DFT-LDA run on NbRu3 (space group I4/mmm), -3.6% uniaxial strain along [001], other dimensions held finished: computed Eg = 0.00 eV [measured: unstrained NbRu3 (phase not stated): band gap = 0 eV (a metal, no gap)]
HSE06+D3(BJ) run on C10H20MgO12 (space group P-1, #2), at a pressure of 1.5 GPa finished: computed Eg = 4.20 eV
AM05 run on RbK4AuAs2 (space group R-3m) finished: computed Eg = 0.68 eV
N12 run on Co1 Fe3 Zr2 (space group P63/mmc, #194) finished: computed Eg = 0.00 eV
DFT (PBEsol) run on Hf1 S4 Se2 Sn2 (space group C2/m, #12), same cell size and shape as Sn2PtS4Se2 finished: computed Eg = 0.00 eV
PBEsol+DMFT run on RuTi2O6 (space group P312), +1.5% biaxial strain in the (0001) plane, other dimensions held finished: computed Eg = 0.00 eV
HSE06 hybrid DFT run on wurtzite-stannite Ag2HgSnSe4, +3% axial strain along [010] at fixed cross-section finished: computed Eg = 0.44 eV
DFT-LDA run on Pt1 Se3 Te1 Zr1 (space group Pm, #6), +1.5% axial strain along [001] at fixed cross-section finished: computed Eg = 0.00 eV
HSE03+SOC run on Ge4 Nb1 Ni4 W3 (space group Pm, #6) finished: computed Eg = 0.00 eV
HSE06 hybrid DFT run on FrKNaSb (space group P-3m1), on the lattice of FrRbNaSb finished: computed Eg = 0.64 eV
HSE06 hybrid DFT run on Mo1 O6 Pb3 (space group C2/m, #12), (001) in-plane biaxial strain of -3% finished: computed Eg = 2.07 eV
r2SCAN meta-GGA run on gamma-trititanium pentoxide finished: computed Eg = 0.00 eV [measured: Ti3O5 (C2/m): band gap = 0.14 eV]